First-principles data

compound  symmetry  case  method  remark  result  measured
C5 Mo1 Si4  P3m1  -  DFT (PBE)  -  N(E) within ~0.2 eV of EF 0.161 states/eV per atom  -
Ce2TiO6  P-3m1  on the lattice of Ce2ZrO6  BLYP+U  -  direction-averaged hole mass mh (harmonic mean) 1.380 m0  -
O5 Ta1 V1  Pnma  -3.6% biaxial strain in the (001) plane  r2SCAN meta-GGA  -  volume 16.0 Å^3/atom  unstrained O5 Ta1 V1 (Pnma): volume 16.19 Å³/atom (diffraction)
Te  Pm-3m  -  DFT (PBEsol)  -  D(EF) 0.537 states/eV per atom; average electron speed at the Fermi level 16.27 10⁵ m/s  -
Al1 B1 N2  P-6m2  at 4 GPa  DFT-LDA  -  computed Eg (direct) 1.997 eV  -
O8 Si3 Sn1  C2/m  -1% uniaxial strain along [010]  rigid-ion Morse (force field)  -  strain energy 1.040 meV per atom; uniaxial stress (tension positive) -3.696 GPa  -
Al1 Nd2 O6 Ti1  P4/mmm  -  DFT (PBE)  not the ground state  magnetization M 0.68 μ_B/atom  -
Ba1 Ca1 Hf1 O6 Zr1  Pm  +3% uniaxial strain along [100]  HSE06@PBE  -  computed band gap 5.46 eV  -
antifluorite Li2S  -  +1% biaxial strain in the (001) plane  GW (G0W0@PBE)  -  computed Eg (direct) 5.962 eV  -
Ga3Ge2  P4/mbm  on the lattice of Hf3Ge2  optB88-vdW  -  computed band gap 0.00 eV  -
SnSeS  -  sheet, +1.5% biaxial strain in its plane  RPBE  -  E_vac − E_VBM 6.30 eV  -
Ge1 Si1 Ti1 Zr1  Pmmm  +2% uniaxial strain along [001]  r2SCAN meta-GGA  -  volume 17.3 Å^3/atom  -
Cl6 K1 Na2 Sb1  P4/m  -  PBE+D3(BJ)  -  electron band mass 0.24 m0  -
Ag3 In3 Mg2  P-6m2  +1.2% biaxial strain in the (0001) plane  DFT (PBE)  -  N(E) within ~0.2 eV of EF 0.299 states/eV per atom; strain energy 1.144 meV per atom; average of the two in-plane principal stresses (tension taken as positive) 0.932 GPa  -
ReNBr  P-6m2  -  rVV10  -  heat of formation 0.48 eV/atom  -
Ag1 Ba2 Si3  Fddd  +2.4% uniaxial strain along [001], other dimensions held  DFT (PBE)  -  average nearest-neighbor distance 2.789 Å; shortest Ba–neighbor distance in the first coordination shell 3.419 Å; largest Ba–ligand distance in the first coordination shell 3.669 Å  -
tetragonal YNbO4  -  -  r2SCAN+rVV10  doubtful: it includes the strain energy of another functional's geometry  heat of formation -3.46 eV/atom  -
Hf2MoWSi8  C222  -  MACE-MPA-0 (machine-learned potential)  without LO-TO splitting  highest Γ-point phonon frequency 341 cm-1  -
Al10 Mo1 Ni1  P312  -  DFT-LDA  -  N(E) within ~0.4 eV of EF 0.501 states/eV per atom  -
Mn2 O6 Ti1 Zr1  R3  -  PBE+U  -  largest local spin magnetic moment μ_spin 4.528 Bohr magnetons  -
Ag1 Hg2 In1 Y4  R-3m  -  DFT (PBEsol)  -  N(E) within ~0.2 eV of EF 1.042 states/eV per atom  -
Ga1 P3 Sc2  P-6m2  -  r2SCAN meta-GGA  -  N(E) within ~0.2 eV of EF 0.203 states/eV per atom  -
ScTaO4  Cmmm  on the lattice of AlTaO4  DFT (PBE)  -  static relative permittivity 36.0  -
Mo2 Nb1 S8 W1  P3m1  -  r2SCAN+rVV10  doubtful  N(E) within ~0.4 eV of EF 0.180 states/eV per atom  -
arsenopyrite (FeAsS)  -  -  GW (G0W0@PBE)  -  computed band gap 1.00 eV  band gap 0.78 eV
C4 Mo1 Ta2 V1  C2/m  -1% biaxial strain in the (001) plane  DFT (PBE)  -  N(E) within ~0.2 eV of EF 0.356 states/eV per atom; strain energy 4.416 meV per atom; average of the two in-plane principal stresses (tension taken as positive) -7.094 GPa  -
NaCl-type MgSe  -  -  SevenNet-0 (machine-learned potential)  -  volume 20.9 Å^3/atom  -
Ba2 Ga1 O6 Ta1  P4/mmm  +1.2% biaxial strain in the (100) plane  DFT (PBEsol)  without LO-TO splitting  highest Γ-point phonon frequency 684 cm-1  -
half-Heusler TaFeSb  -  -  PBE+U  -  electron band mass 0.34 m0  -
Al3 Au2 Ga1  Pmmm  -  DFT (PBE)  -  heat of formation -0.12 eV/atom  -
Bi1 Li2 Nb1 O6  R-3  +0.5% biaxial strain in the (0001) plane  r2SCAN meta-GGA  -  computed band gap 1.53 eV  -
LiBiCr4O8  I-4m2  +2.4% uniaxial strain along [100]  DFT (PBEsol)  -  largest local spin magnetic moment μ_spin 2.692 Bohr magnetons; strain energy 1.907 meV per atom; uniaxial stress (tension positive) 2.329 GPa  -